DFT results

Q: What does PET-MAD-S 1.6 (machine-learned potential) give for a lead-on-hafnium substitution (PbHf) (3-fold site) in Sc<sub>2</sub>Hf<sub>3</sub>N<sub>4</sub> [P-3m1, #164] (1 in every 12 substituted)?
A: The substitutional energy is 3.13 eV.

Q: What does LDA give for a 2D sheet of MoVSe<sub>2</sub>Te<sub>2</sub> [Pm, #6] (1 layer thick)?
A: The net spin moment is 0.06 μ_B/atom.

Q: What does r²SCAN give for SnGeBi<sub>2</sub>Se<sub>5</sub> (0 1 0) [Cm, #8] (11.6 Å slab)?
A: The calculated minimum vertical band gap is 1.202 eV.

Q: What does r²SCAN give for Th<sub>2</sub>N<sub>2</sub>Se (11-20) [P-3m1, #164] (8.0 Å slab)?
A: The ionisation energy is 4.06 eV.

Q: What does HSEsol give for TiWP<sub>2</sub> (10-10) [P-3m1, #164] (11.0 Å slab)?
A: The calculated band gap E<sub>g</sub> is 0.00 eV.

Task: estimate the GGA-PBEsol result for MnFe7 [Cmmm].
Answer: softest optical mode frequency at q = 0 (negative if unstable) 58.80 cm-1

Task: estimate the DD-RSH-CAM result for P substituting for N in beta-TaNO [P21/c] (6.25% P).
Answer: calculated widest band gap in the vicinity of the Fermi level 2.432 eV and calculated E<sub>LUMO</sub> − E<sub>HOMO</sub> 2.432 eV
Experimentally, undoped TaNO (P21/c) has a band gap of 2.4 eV (powder, diffuse reflectance).

Task: estimate the N12 result for Ba substituting for Sr (site 2 of 2) in Sr3ScTa2O9 [P-3m1] (1 in 6) (remark: doubtful: it includes the strain energy of another functional's geometry).
Answer: substitutional energy -0.17 eV

Q: What does r²SCAN give for a platinum-on-rhodium substitution (PtRh) (site 1 of 2) in Ti<sub>2</sub>CrRh<sub>2</sub>CoAl<sub>2</sub> [P-4m2, #115] (1 in every 8 substituted)?
A: The substitutional energy is 0.01 eV.

Task: estimate the r2SCAN+D3(BJ) result for Y<sub>3</sub>Zn<sub>2</sub>Si<sub>4</sub> [C2/m, #12].
Answer: N(E) within ~0.2 eV of E<sub>F</sub> 0.286 states/eV per atom

Task: estimate the r²SCAN result for Sc<sub>3</sub>Co<sub>2</sub>In<sub>4</sub> [P-6, #174].
Answer: unit-cell parameter a 7.704 Å and c-axis lattice parameter 3.349 Å

Task: estimate the r²SCAN result for TiMo2Si2Ge4 [C2].
Answer: ΔE<sub>f</sub> -0.25 eV atom⁻¹

Q: What does r²SCAN give for MgTi<sub>2</sub>Mo (1 1 0) [P4/mmm, #123] (11.4 Å slab)?
A: The calculated band gap E<sub>g</sub> is 0.00 eV.

Q: What does r²SCAN give for a neutral vacant gallium site (VGa) (site 3 of 5) in Ga<sub>5</sub>AlN<sub>4</sub>As<sub>2</sub> [Cm, #8] (36-atom supercell, referenced to the pure elements)?
A: The ΔE<sub>f</sub> is 3.21 eV.

Task: estimate the r²SCAN result for a sheet of InSb2Se [R3m] (1 layer) (remark: doubtful: it includes the strain energy of another functional's geometry).
Answer: ΔE<sub>f</sub> -0.20 eV atom⁻¹

Task: estimate the HSE result for a neutral vacant nickel site (VNi) in Sr<sub>2</sub>NiGe<sub>2</sub> [C2/m, #12] (30-atom host supercell).
Answer: N(E) within ~0.4 eV of E<sub>F</sub> 0.440 states/eV per atom